First-principles data

| crystal | space group | case | functional | remark | result | experimental value |
|---|---|---|---|---|---|---|
| AlGe2TaO6 | Fm-3m | at 2.5 GPa | GGA-PBEsol | - | calculated electronic band gap 2.00 eV | - |
| ilmenite MnCoO3 | - | - | SevenNet-0 (machine-learned potential) | - | stiffness matrix element C44 39.56 GPa; isotropic Poisson ratio (VRH) 0.339; longitudinal wave velocity of the polycrystalline aggregate 6.032 km/s; shear sound speed (polycrystalline) 2.974 km/s; elastic Debye temperature θD 460.9 K | - |
| ordered ZnS0.5Te0.5 | No. 115 | (110) plane strained biaxially by -0.75% | PBE0@PBE | - | calculated electronic band gap 2.46 eV | unstrained ZnS0.5Te0.5 (alloy): band gap = 2.36 eV |
| Sr2ZrSnO6 | No. 127 | - | r²SCAN | - | E_f -3.04 eV/atom | - |
| InGa5NAs5 | No. 156 | - | GGA-PBE | - | volume 22.8 Å³ per atom | - |
| W2MoN3 | No. 38 | - | GGA-PBEsol | doubtful: it includes the strain energy of another functional's geometry | E_f -0.37 eV/atom | - |
| ordered SnS0.5Se0.5 | No. 26 | - | r2SCAN+rVV10 | - | volume 26.0 Å³ per atom | - |
| WGe2SiO8 | Immm | - | GGA-PBE | - | volume 9.9 Å³ per atom | - |
| AlH3 | Pnnm | +2% uniaxial strain along [100] | HSE06@PBE | - | calculated minimum direct band gap 4.388 eV | unstrained AlH3 (R-3c): optical gap = 3.72 eV (powder, UV-vis diffuse reflectance absorption edge) |
| GeSiO4 | I-4 | - | GGA-PBEsol | doubtful | direction-averaged hole mass mh (harmonic mean) 5.460 m_e | - |
| Mo2VWS8 | No. 187 | - | LDA | - | net magnetic moment μ 0.00 μB/atom | - |
| BaCrO3 | No. 221 | lattice parameters set to BaMoO3 values | LDA | - | B0 120 GPa | - |
| B1 SrS | - | - | LDA | - | B0 58 GPa | bulk modulus = 58 GPa |
| ordered Sc0.6Ga0.4N | No. 139 | lattice parameters set to Sc3In2N5 values | GGA-PBE | without LO-TO splitting | highest phonon wavenumber at q = 0 (without LO–TO splitting) 570 1/cm | - |
| RuIrCo2 | No. 123 | - | GGA-PBE | doubtful: it includes the strain energy of another functional's geometry | E_f 0.11 eV/atom | - |
| tetragonal PdS | - | external pressure of 3 GPa | r²SCAN | - | volume 17.0 Å³ per atom | PdS (P42/m) at ambient pressure: volume = 17.07 Å³/atom (diffraction) |